## trigonal Pb2SnZr3O9 [P-3m1]
r2SCAN results
formation energy from the elements: -2.60 eV atom⁻¹

## trigonal TiMoCN [P3m1], (10-10) plane strained biaxially by -2.4%
PBEsol results
E(ε) − E(0): 27.18 meV per atom
mean in-plane stress (negative in compression): -18.49 GPa

## K2SeBr6 [Fm-3m]
PET-OMAD-S (machine-learned potential) results
mean atomic volume: 30.8 Å³ per atom
experimental value: volume = 30.91 Å³/atom (diffraction)

## trigonal ZnMnS2 [P3m1]
PBE results
magnetic moment: 1.25 μB/atom

## tetragonal Ba2FeNbO6 [P4/mmm], (110) plane strained biaxially by +1.6%
PBE results
magnetic moment: 0.41 μB/atom

## tetragonal LiNbO3 [P4mm]
HSE06@PBE results
calculated Eg^dir: 4.609 eV
experimental value: LiNbO3 (R3c): smallest direct gap = 4.12 eV (optical absorption)

## BaTiO3 [Amm2]
HSE06 results
calculated Eg^dir: 3.874 eV
experimental value: BaTiO3 (tetragonal, P4mm): smallest direct gap = 3.13 eV (single crystal, 298 K, from k^2 extrapolation, optical absorption edge)

## MgZnW2O8 [P2], +2.4% uniaxial strain along [001]
PBEsol results
remark: doubtful
harmonic mean of the directional hole effective masses: 2.259 m₀

## hexagonal ordered TiTe0.25S0.75 [P-6m2], strained +4.5% in shear between [1-100] and [11-20]
PBE results
calculated E_gap: 0.00 eV

## rhombohedral ordered In0.5Ga0.5AlO3 [R3], (0001) plane strained biaxially by -1.2%
LDA results
remark: doubtful
harmonic mean of the directional hole effective masses: 1.611 m₀

## ordered Bi2Se0.5Te2.5, atomically thin sheet, +3.6% in-plane uniaxial strain perpendicular to the shortest lattice vector, other dimensions fixed
PBE results
calculated E_gap: 0.62 eV

## cristobalite-like GeSe2 [I-42d], -0.8% uniaxial strain parallel to [100]
LDA results
CBM effective mass: 0.53 m₀